Compound & Symmetry & Case & Theory & Remark & Result & observed \\
\hline
C$_{26}$H$_{12}$S$_8$ & P$\bar{1}$ & at 2 GPa & vdW-DF & - & calculated energy band gap 1.18 eV & - \\
BaLiP & P63/mmc & - & RPA@r2SCAN & doubtful: it includes the strain energy of another functional's geometry & enthalpy of formation -1.10 eV atom⁻¹ & - \\
ordered Ti$_{1.5}$Hf$_{1.5}$C$_2$ & P3m1 & - & DFT (LDA) & doubtful: it includes the strain energy of another functional's geometry & enthalpy of formation -0.75 eV atom⁻¹ & - \\
Ca$_2$Ni$_3$Ga & R$\bar{3}$m & - & DFT-PBEsol & - & calculated energy band gap 0.00 eV & - \\
triclinic CuWO$_4$ & P$\bar{1}$ & +2% uniaxial strain along [001] & PET-OMAD-S (machine-learned potential) & - & volume 11.2 Å3/atom & unstrained CuWO4 (P-1): volume 11.02 Å³/atom (diffraction) \\
Ti$_2$MnRh$_2$AuGa$_2$ & P$\bar{4}$m2 & - & mBEEF & - & density of states within about 0.2 eV of the Fermi energy 0.405 states/eV per atom & - \\
MnPt$_7$ & Cmmm & +1.5% biaxial strain in the (001) plane & vdW-DF2 & - & total magnetic moment per atom 0.57 μB/atom & - \\
V$_6$CrOsRu$_4$ & Immm & - & AM05 & doubtful: it includes the strain energy of another functional's geometry & enthalpy of formation -0.24 eV atom⁻¹ & - \\